First-principles data

At the PET-MAD-S 1.6 (machine-learned potential) level, trigonal Ga3N2As in P3m1 (+1% equibiaxial strain in (10-10)) shows an average volume per atom of 14.8 Å³/atom.

According to EAM (force field), tetragonal PtCu4 in I4/m (remark: without LO-TO splitting) has a highest phonon wavenumber at q = 0 (without LO–TO splitting) of 264 cm⁻¹.

According to r²SCAN, rhombohedral LaScSbTe in R3m (in the LaYSbTe lattice) has a basal-plane ρ_e-ph at 300 K of 32.05 micro-ohm cm, a c-axis resistivity due to electron-phonon scattering at 300 K of 32.58 micro-ohm cm, a λ_ep of 0.278 and an electron mean free path (EMFP) at 300 K of 6.889 nm.

At the HSE06+D3(BJ) level, SbI3Br2Cl6 in P-1 shows a minimum optical phonon frequency ω_min at the Γ point (imaginary modes negative) of 36.03 cm⁻¹.

At the GGA-PBEsol level, orthorhombic TaPt in Pmma shows an intrinsic resistivity at 300 K of 17.9 micro-ohm cm.

According to r2SCAN+D3(BJ), iridium (-1.5% uniaxial strain parallel to [111]) has an average DOS within approximately ±0.2 eV of the Fermi level of 0.865 states/eV per atom, a mean Fermi velocity ⟨v_F⟩ of 8.266 10⁵ m/s, a ħω_p (directional average) of 10.96 eV, an ab-plane unscreened plasma frequency of 10.96 eV, a bare c-axis plasma frequency ω_p,c of 10.95 eV and a ρ_0λ averaged over transport directions of 3.699 10⁻¹⁶ Ω m². In the lab, Ir (Fm-3m) shows a product of resistivity and mean free path of 3.8 10⁻¹⁶ Ω m² (film, 295 K, by Fuchs' model, Fuchs-Sondheimer fit of resistivity against thickness).

According to r2SCAN+rVV10, tetragonal Ta8Ni3C in P422 has an average volume per atom of 14.7 Å³/atom.

According to SevenNet-l3i5 (machine-learned potential), monoclinic Sr2TaNbO7 in Cm (-3% equibiaxial strain in (001)) has an average volume per atom of 18.0 Å³/atom.